PET-OMat-S (machine-learned potential) run on W2Mo2Ru3Pt [Cmm2] (remark: without LO-TO splitting) finished: maximum zone-center phonon frequency (no LO-TO splitting) = 236 cm⁻¹
r²SCAN run on Y2AlGaN4 [C2/m] (remark: without LO-TO splitting) finished: maximum zone-center phonon frequency (no LO-TO splitting) = 624 cm⁻¹
HSE06+D3 run on BCl [P42/nmc], at p = 1 GPa (remark: without LO-TO splitting) finished: maximum zone-center phonon frequency (no LO-TO splitting) = 1401 cm⁻¹; vs experimental value: BCl (P42/nmc) at ambient pressure: highest zone-centre phonon = 1302 cm⁻¹ (Raman and infrared spectroscopy)
r²SCAN run on SnHgTeSe [Cm] (remark: without LO-TO splitting) finished: maximum zone-center phonon frequency (no LO-TO splitting) = 158 cm⁻¹
SevenNet-0 (machine-learned potential) run on InScZnO4 [R3m] (remark: without LO-TO splitting) finished: maximum zone-center phonon frequency (no LO-TO splitting) = 585 cm⁻¹
PET-MAD-S 1.6 (machine-learned potential) run on Ca2FeCo3Si2P2 [C2], biaxially strained by +1.2% in the (001) plane (remark: without LO-TO splitting) finished: maximum zone-center phonon frequency (no LO-TO splitting) = 392 cm⁻¹
GGA-PBEsol run on LaNbS4 [P2/c] (remark: without LO-TO splitting) finished: maximum zone-center phonon frequency (no LO-TO splitting) = 416 cm⁻¹
GGA-PBEsol run on HfPdCuGe2 [I-4m2] (remark: without LO-TO splitting) finished: maximum zone-center phonon frequency (no LO-TO splitting) = 322 cm⁻¹